Computed values

compound; symmetry; case; functional; remark; ionization potential [eV]; measured
YCu3S3(0001); R-3, no. 148; -; DFT-r2SCAN; -; 4.41; -
Ba3Sr4O7(107); Immm, no. 71; -; DFT-r2SCAN; -; 3.28; -
gadolinium scandate(11-20); P6_3cm, no. 185; -; DFT-r2SCAN; -; 5.84; -
Hf2ZrN4(100); Fd-3m, no. 227; -; DFT-r2SCAN; -; 4.66; -
ZnAlSbS(11-20); R3m, no. 160; -; DFT-r2SCAN; -; 5.05; -
Sr2V3O9(010); Cc, no. 9; -; r2SCAN+U+rVV10; -; 5.64; -
Y2IrO6(10-2); P2_1/c, no. 14; -; DFT-r2SCAN; -; 6.49; -
zinc blende ZnS(110); -; -; DFT-r2SCAN; -; 6.31; ionisation energy 7.5 eV ((110) face, photoemission)
Ag2HgSiSe4; I-42m; (001) surface; r2SCAN+rVV10; -; 5.13; -
PrZnSbO(102); P4/nmm, no. 129; -; r2SCAN+rVV10; 4f levels left out; 3.58; -
ZnInGaSe4(100); I-4, no. 82; -; r2SCAN+rVV10; -; 6.06; -
BiAsS3(100); Pna2_1, no. 33; -; DFT-r2SCAN; -; 5.31; -
AgCdVO4(121); Pnma, no. 62; -; DFT-r2SCAN; -; 6.42; -
MgZnSnO4(110); Imma, no. 74; -; DFT-r2SCAN; -; 6.33; -
ordered Mg0.5Cd0.5O(110); I-42d, no. 122; -; DFT-r2SCAN; -; 5.72; -
LiBa2ReN4(10-1); P2_1/m, no. 11; -; DFT-r2SCAN; -; 2.83; -
chalcopyrite silver gallium sulfide(110); -; -; DFT-r2SCAN; -; 6.25; -
MgSb2O6; P-31m; (0001) surface; DFT-r2SCAN; -; 7.44; -
wollastonite-1A (calcium metasilicate); -; (001)-oriented surface; DFT-r2SCAN; -; 6.09; -
CrOF(001); Pmmn, no. 59; -; r2SCAN+U+rVV10; -; 7.41; -
Ca8Mg8(AsO4)7(PO4)F8(100); C2, no. 5; -; DFT-r2SCAN; -; 6.30; -
α-sodium aluminate(0001); R-3m, no. 166; -; r2SCAN+rVV10; -; 1.71; -
Bi2SnTe4; R-3m; (0001) surface; r2SCAN+rVV10; -; 5.26; -
AgMg2AlS4(102); I-42m, no. 121; -; DFT-r2SCAN; -; 5.85; -